Computed values

Calculations on InAsSe3 [Cmc2_1, No. 36] with r²SCAN+rVV10 yield an atomic volume of 24.8 Å^3/atom.
Calculations on CrCd12As23 [P1, No. 1] with r²SCAN+rVV10 yield an atomic volume of 24.8 Å^3/atom.
Calculations on TaNi2Ru [Cmcm] with r²SCAN yield an atomic volume of 12.9 Å^3/atom.
With r²SCAN, we obtain for CaCu5-type LaNi5 an atomic volume of 14.0 Å^3/atom. When LaNi5 (P6/mmm) is measured, the volume is 14.46 Å³/atom (diffraction).
Calculations on Mo2BC [Cmcm, No. 63] with GGA-PBEsol yield an atomic volume of 10.2 Å^3/atom.
Calculations on TiV2B4 [Immm, No. 71] with r²SCAN yield an atomic volume of 8.8 Å^3/atom.
With r²SCAN, we obtain for FeV2Se4 [C2/m] an atomic volume of 19.3 Å^3/atom.
Calculations on Y2Ir3Si5 [Ibam, No. 72] with DFT-LDA yield an atomic volume of 16.0 Å^3/atom.
With r²SCAN, we obtain for Sr2PtAs2 [Cmc2_1, No. 36] an atomic volume of 25.7 Å^3/atom.
With r²SCAN, we obtain for HfTaC [F-43m] an atomic volume of 14.9 Å^3/atom.
Calculations on Mg2NbN3 [C2/c, No. 15] with r²SCAN yield an atomic volume of 12.3 Å^3/atom.
Calculations on Ti2NbSi [Cmcm, No. 63] with GGA-PBEsol yield an atomic volume of 15.9 Å^3/atom.
With r²SCAN+rVV10, we obtain for La3AgSiS7 [P63] an atomic volume of 22.8 Å^3/atom. Experimentally, it has a volume of 22.67 Å³/atom (293 K, diffraction).
Calculations on CuGa5Se8 [P-42m, No. 111] with r²SCAN+rVV10 yield an atomic volume of 23.4 Å^3/atom.
Calculations on Sn5O6 [P2_1/c, No. 14] with r²SCAN+rVV10 yield an atomic volume of 17.2 Å^3/atom.
With r²SCAN, we obtain for Ti2PbC MAX phase an atomic volume of 15.6 Å^3/atom.